| Formula | Symmetry | System | Method | Remark | Result | experiment |
|---|---|---|---|---|---|---|
| c-Zr3N4 | I-43d | structure from r2SCAN relaxation | DD-RSH-CAM with spin-orbit coupling | - | calculated VBM–CBM gap 1.4 eV | band gap 1.6 eV (cubic Th3P4 type, direct; spectroscopy combined with theory, soft X-ray spectroscopy) |
| ferrosilite (FeSiO3) | Pbca | - | rev-vdW-DF2 | it relaxed far from the starting structure | calculated VBM–CBM gap 0.0 eV | - |
| FeOCl | Pmmn | - | vdW-DF3-opt2 | - | bulk modulus B_0 42 GPa | bulk modulus 45 GPa (FeOCl type, 6 K, XRD equation of state) |
| hexagonal Mn3Ge | P63/mmc | - | r2SCAN0 | - | spin moment of manganese 4.46 μ_B | ordered moment 2.2 μB (hexagonal, breathing kagome, for Mn, 10 K, polarized neutron diffraction) |
| Ce6Si4S17 | P-1 | - | r2SCAN | - | ΔH_f -1.7 eV atom⁻¹ | - |
| B2 TmZn | - | - | MS2 | - | lattice constant a 3.461 Å | a = 3.515 Å (CsCl type, X-ray powder diffraction) |
| hexagonal Na3Sb | P63/mmc | - | revPBE | - | volume per atom 31 Å³/atom | volume 29.48 Å³/atom (diffraction) |
| K2CuIn3Se6 | C2/c | - | vdW-DF3-opt2 | - | lattice constant a 11.511 Å; lattice parameter b 11.517 Å; c lattice constant 21.339 Å; β 97.91 degrees | - |
| YbPO4 | I41/amd | - | vdW-DF2 | - | ΔH_f -2.9 eV atom⁻¹ | formation enthalpy -1937 kJ/mol (powder, 298 K, oxide-melt drop solution calorimetry) |
| rock salt KBr | - | - | PBE | - | electronic dielectric constant 2.50 | electronic permittivity 2.3 (NaCl type, infrared reflectivity oscillator fit) |
| rock salt AgBr | - | - | PBE | of the electrons alone, at long wavelengths | index of refraction 2.43; linear birefringence 0.000 | refractive index 2.313 (at 496 nm, 299 K) |
| Rh2TiSn | I4/mmm | - | r2SCAN+D3 | - | lattice constant a 4.098 Å; c lattice constant 7.281 Å | - |
| GdPd3 | Pm-3m | - | r2SCAN+D4 | - | lattice constant a 4.102 Å | a = 4.085 Å (304 K, X-ray diffraction) |
| α-KHF2 | - | - | revPBE | - | ΔH_f -2.2 eV atom⁻¹ | formation enthalpy -221.72 kcal/mol (α, 298 K) |
| BaNd2CuO5 | P4/mbm | - | revPBE | in its own antiferromagnetic order; 4f moments left out | net spin moment 0.0 μB per atom | - |
| CdMoTeO6 | P-421m | - | vdW-DF-cx | - | lattice constant a 5.276 Å; c lattice constant 8.998 Å | a = 5.284 Å (tetragonal) |